| compound | space group | case | method | remark | mean atomic volume [Å^3/atom] | expt. |
|---|---|---|---|---|---|---|
| TaNbSSe3 | No. 156 | (0001) in-plane biaxial strain of +1.5% | PBE+D3(BJ) | - | 20.7 | - |
| B20 CoGe | P213 | - | LDA | - | 11.7 | - |
| potassium metaniobate | No. 221 | ε_[111] = +1.2%, uniaxial | PET-MAD-S 1.6 (machine-learned potential) | - | 12.9 | unstrained KNbO3 (P4mm): volume = 12.98 Å³/atom (diffraction) |
| PdGeAs | F-43m | - | LDA | - | 17.8 | - |
| AlInN2 | Pm | - | PET-OMat-S (machine-learned potential) | - | 10.8 | - |
| GdFeO3-type bismuth nickel oxide | - | (001) in-plane biaxial strain of +3% | CHGNet 0.3.0 (machine-learned potential) | - | 12.2 | - |
| Mo4SSe7 | P3m1 | -3.6% biaxial strain in the (0001) plane | GFN1-xTB (tight binding) | doubtful: it relaxed to a cell whose proportions differ from the given one's by over 8% | 18.7 | - |
| W2Mn3As4 | No. 194 | - | PBE | - | 17.0 | - |
| ordered Mo0.5W0.5N | No. 187 | P-6m2-type order, 12% pairs of dissimilar atoms | r2SCAN | - | 10.0 | - |
| Ta3CrVC5 | No. 160 | - | PBE | - | 10.3 | - |
| LiAg2Cd | Fm-3m | - | PBEsol | - | 16.9 | - |
| AlB3N4 | No. 187 | - | rev-vdW-DF2 | - | 10.7 | - |
| ZrTe | F-43m | - | PBEsol | - | 33.0 | ZrTe (P-6m2): volume = 23.68 Å³/atom (diffraction) |
| Y2LuScO6 | No. 156 | P3m1-type order, 30% pairs of dissimilar atoms | PBE | - | 12.9 | - |
| Ir7Ni | No. 12 | (100) in-plane biaxial strain of -1.2% | PBEsol | - | 13.5 | - |
| orthorhombic ferrous disulfide | - | (001) in-plane biaxial strain of -1.5% | LDA | - | 12.4 | unstrained FeS2 (Pnnm): volume = 13.61 Å³/atom (diffraction) |
| Eu2Ag8As | No. 38 | - | PBE+U | - | 22.5 | - |
| ZnB4Sn | Pmmm | - | PET-MAD-S 1.6 (machine-learned potential) | doubtful: it relaxed to a cell whose proportions differ from the given one's by over 8% | 10.9 | - |
| w-BN | P63mc | - | LAK | - | 6.0 | BN (F-43m): volume = 5.91 Å³/atom (diffraction) |
| orthorhombic silicon(IV) selenide | - | (001) in-plane biaxial strain of -0.75% | r2SCAN+rVV10 | - | 27.5 | unstrained SiSe2 (Ibam): volume = 28.25 Å³/atom (diffraction) |
| tetragonal lanthanum oxide fluoride | - | ε_[110] = -2.4%, uniaxial | PBE+D3 | - | 16.0 | unstrained LaOF (P4/nmm): volume = 16.32 Å³/atom (diffraction) |
| In2AlN3 | No. 44 | ε_[001] = -2.4%, uniaxial | PBEsol | - | 13.5 | - |
| ordered ZnS0.75Se0.25 | No. 6 | - | PBEsol | - | 20.0 | - |
| Pb2ZrHfO6 | No. 99 | - | PBE | - | 14.8 | - |